- Al1 Au1 Mg2 (No. 63): r²SCAN atomic volume 18 Å^3/atom
- Ag3 Bi1 Te4 (No. 12): r2SCAN+rVV10 atomic volume 29 Å^3/atom
- Sr2Nb8O11 (I4/mmm): PBEsol atomic volume 13 Å^3/atom
- Cd1 Hg8 S16 Sr7 (No. 2): HSEsol atomic volume 27 Å^3/atom
- ordered In0.875Ga0.125P (No. 216): r2SCAN+rVV10 atomic volume 25 Å^3/atom
- Ba2 Ni1 Zn1 (No. 160): r2SCAN+rVV10 atomic volume 35 Å^3/atom
- Mn6 Sc1 Sn6 (No. 191): r²SCAN atomic volume 19 Å^3/atom
- Cs12Pb11AlBr24Cl12 (Cm): HSEsol atomic volume 36 Å^3/atom
- Ag1 Au6 Mg3 (No. 11): r²SCAN atomic volume 17 Å^3/atom
- TiB (Cmcm): r2SCAN+rVV10 atomic volume 11 Å^3/atom [measured: TiB (Pnma): volume 10.67 Å³/atom (diffraction)]
- Be1 Eu1 Gd2 O5 (No. 14): r²SCAN atomic volume 12 Å^3/atom [measured: volume 12.01 Å³/atom (diffraction)]
- CoGa2O4 (Fd-3m): r2SCAN+U+rVV10 atomic volume 10 Å^3/atom
- α-gallium orthoarsenate (No. 152): HSE06 atomic volume 14 Å^3/atom [measured: volume 13.61 Å³/atom (173 K, diffraction)]
- Na32Mn7HfO32 (P1): r2SCANh atomic volume 13 Å^3/atom
- Tl2 Y1 (No. 65): r²SCAN atomic volume 27 Å^3/atom
- Cr7 Cs24 O28 S1 (No. 1): HSE06 atomic volume 24 Å^3/atom
- Fe1 Te2 Zr6 (No. 189): r²SCAN atomic volume 21 Å^3/atom
- Li2 O9 Ti4 (No. 165): HSE06 atomic volume 10 Å^3/atom
- Bi2 Mo1 O6 (No. 64): r2SCAN+rVV10 atomic volume 13 Å^3/atom [measured: Bi2 Mo1 O6 (Pca21): volume 13.64 Å³/atom (diffraction)]
- Bi3 Sb1 Te6 (No. 160): r2SCAN+rVV10 atomic volume 35 Å^3/atom
- ordered CdSn0.5Ge0.5P2 (No. 82): r²SCAN atomic volume 24 Å^3/atom
- Al1 Bi1 Cl4 Te1 (No. 82): r2SCAN+rVV10 atomic volume 31 Å^3/atom [measured: volume 30.81 Å³/atom (diffraction)]
- Ag1 In1 Se1 Te1 (No. 9): r2SCAN+rVV10 atomic volume 30 Å^3/atom
- chalcopyrite copper aluminum telluride: r²SCAN atomic volume 27 Å^3/atom
- barium tetragermanate (No. 150): r²SCAN atomic volume 13 Å^3/atom [measured: BaGe4O9 (P3): volume 13.17 Å³/atom (diffraction)]
- Mn1 Ta24 W7 (No. 69): r²SCAN atomic volume 17 Å^3/atom
- cyclooctasulfur monoxide (No. 29): r²SCAN atomic volume 26 Å^3/atom [measured: volume 23.66 Å³/atom (diffraction)]
- ordered Hg0.8Zn0.2S (No. 160): r2SCAN+rVV10 atomic volume 24 Å^3/atom
- Al7 Ge8 O28 Sb1 (No. 1): HSE06 atomic volume 12 Å^3/atom
- Li32 O64 Ta31 Ti1 (No. 187): r²SCAN atomic volume 9 Å^3/atom
- In24 O72 Si23 W1 (No. 5): r²SCAN atomic volume 13 Å^3/atom
- Lu1 Rh2 Sc1 (No. 225): r²SCAN atomic volume 18 Å^3/atom